MnFe2Pt (Pmm2), +1.5% uniaxial strain along [010] by GGA-PBE => lattice constant a 3.036 Å, cell length b 4.228 Å, c 8.408 Å, ρ 11.13 g/cc, average nearest-neighbor distance 2.561 Å, shortest Fe nearest-neighbour distance 2.505 Å
Mg5ZnO6 (C2/m), -1.2% biaxial strain in the (001) plane by PBE+D3 => electron effective mass 0.33 m_0
hexagonal Hf3Co3Ge2Si (#189), lattice fixed to that of Ti3Co3Ge2Si by GGA-PBEsol => electronic density of states at the Fermi level N(E_F) 0.773 states/eV per atom
AlGaPN (Pm) by MACE-MPA-0 (machine-learned potential) => K_0 102 GPa
orthorhombic InBAsSb (#25) by DFT-LDA => V/N 22.1 Å³ per atom
HfSiO4 (P-4m2) by r2SCAN meta-GGA (remark: doubtful: it includes the strain energy of another functional's geometry) => ΔH_f -2.90 eV per atom [measured: HfSiO4 (hafnon (zircon structure), I41/amd): formation enthalpy = -2050.6 kJ/mol (298 K, drop solution calorimetry)]
monoclinic ZrTi6N7 (#12), (001)-plane biaxial strain: -0.75% by GFN1-xTB (tight binding) => E_strained − E_unstrained 0.960 meV/atom, avg. in-plane stress (+ = tension) -3.175 GPa
monoclinic Mg2CdGe3O6 (#8) by rSCAN (remark: doubtful) => hole effective mass (harmonic mean over directions) 1.827 m_0
NbCo2 (P-3m1) by LAK (remark: doubtful: it includes the strain energy of another functional's geometry) => ΔH_f 0.36 eV per atom [measured: NbCo2 (Fd-3m): formation enthalpy = -13.7 kcal/mol, or -0.198 eV/atom (298 K)]
VNbTe4, atomically thin sheet by DFT-LDA (remark: doubtful) => average DOS within approximately ±0.2 eV of the Fermi level 0.883 states/eV per atom
platinum diselenide, atomically thin sheet, lattice fixed to that of HfSe2 by GGA-PBEsol => electron effective mass 0.27 m_0
Zr3Mo2N5 (R-3m) by optB88-vdW => average DOS within approximately ±0.2 eV of the Fermi level 0.492 states/eV per atom
Si6CGe5 (P3m1), at 4 GPa by GGA-PBE => average DOS within approximately ±0.4 eV of the Fermi level 0.085 states/eV per atom
tetragonal Zn2Cd3S4Te (#119) by HSE06 hybrid DFT => calculated minimum vertical band gap 1.607 eV
monoclinic TiFeTe4 (#10), (100)-plane biaxial strain: -1% by rVV10 => lattice constant a 6.467 Å, cell length b 3.805 Å, c 6.388 Å, ρ 6.488 g/cc, average nearest-neighbor distance 2.680 Å, shortest Fe nearest-neighbour distance 2.642 Å
tetragonal Ca2Pb3SnSb2 (#115), +1.5% shear deformation between [110] and [001] by GGA-PBE => average nearest-neighbor distance 3.403 Å, shortest Sn nearest-neighbour distance 3.389 Å, longest center-to-vertex distance in the Sn coordination polyhedron 3.507 Å
triclinic PbGe2Te2Se (#1) by PET-OMat-S (machine-learned potential) => V/N 30.0 Å³ per atom
B2 NiAl (Pm-3m), at 1.5 GPa by GGA-PBEsol => V/N 11.6 Å³ per atom [measured: NiAl (Pm-3m) at ambient pressure: volume = 11.96 Å³/atom (diffraction)]
CuO (P63/mmc), at 2.5 GPa by GGA-PBEsol => V/N 11.7 Å³ per atom [measured: CuO (C2/c) at ambient pressure: volume = 10.13 Å³/atom (diffraction)]
Sr2RuSnO6 (Fm-3m) by GGA-PBEsol => ρ 6.397 g/cc, average nearest-neighbor distance 2.147 Å, lattice constant a 7.989 Å, mean distance between the ruthenium site and the 6 closest atoms 1.970 Å
monoclinic Zr6NbGeO16 (#5) by MACE-MPA-0 (machine-learned potential) => K_0 199 GPa
orthorhombic KCu2TaSe4 (#40), (010)-plane biaxial strain: +2% by r2SCAN meta-GGA => E_strained − E_unstrained 3.059 meV/atom, avg. in-plane stress (+ = tension) 0.989 GPa
Nb2CoAlS2 (Pm), -0.5% uniaxial strain along [100] by PET-OMat-S (machine-learned potential) => V/N 15.4 Å³ per atom
trigonal BAl5N5P (#156), +2.4% [0001] uniaxial strain by HSE06@PBE => calculated electronic band gap 2.06 eV